At the PET-OMAD-S (machine-learned potential) level, intermetallic PtAg3 [Pm-3m] shows a V/N of 16.1 Å³/atom.
At the DFT (r2SCAN) level, ordered In0.4Ga0.6P0.8Sb0.2 [Cm] (uniaxial [010] strain of +1.2%) shows a V/N of 24.0 Å³/atom.
According to DFT (PBEsol), K4Au2PBi [Amm2] (uniaxial [100] strain of -2%) has a V/N of 31.0 Å³/atom.
At the CHGNet 0.3.0 (machine-learned potential) level, Na2AuCoO4 (sodium gold cobalt oxide) [Pm] shows a V/N of 14.6 Å³/atom.
At the DFT (PBEsol) level, ordered Cd0.5Zn0.5Se0.25Te0.75 [P-4m2] shows a V/N of 29.4 Å³/atom.
According to SevenNet-l3i5 (machine-learned potential), In5AlP4Bi2 [P3m1] has a V/N of 29.4 Å³/atom.
At the GAM level, PbSn4Se5 [C2/m] (+1.2% biaxial strain in the (001) plane) shows a V/N of 31.5 Å³/atom.
According to TM, Bi3O (bismuth oxide) [P63/mcm] has a V/N of 23.1 Å³/atom.
According to DFT (r2SCAN), Ba2AlNbO6 (barium aluminum niobium oxide) [Fm-3m] (+2% biaxial strain parallel to (111)) has a V/N of 13.1 Å³/atom.
According to DFT (PBEsol), Sr2RhCoSi2 (strontium rhodium cobalt silicide) [P-4m2] has a V/N of 22.8 Å³/atom.
According to MS1, BeAl2SiN4 [I-42m] has a V/N of 9.4 Å³/atom.
At the DFT (PBEsol) level, double perovskite Sr2CuWO6 shows a V/N of 12.3 Å³/atom. When it is measured, the volume is 12.40 Å³/atom (diffraction).
At the WC level, wurtzite BeO [P63mc] shows a V/N of 7.0 Å³/atom. In experiments on it, the volume is 6.90 Å³/atom (diffraction).
At the hybrid DFT (HSE06) level, AlB4N5 [I-4m2] (-1.5% biaxial strain parallel to (100)) shows a V/N of 6.5 Å³/atom.
At the PET-MAD-S 1.6 (machine-learned potential) level, intermetallic PtAu5 [P-62m] (uniaxial [1-100] strain of -2%) shows a V/N of 17.3 Å³/atom.
According to DFT (r2SCAN), intermetallic Ta5CoRu5Pt [Imm2] has a V/N of 15.2 Å³/atom.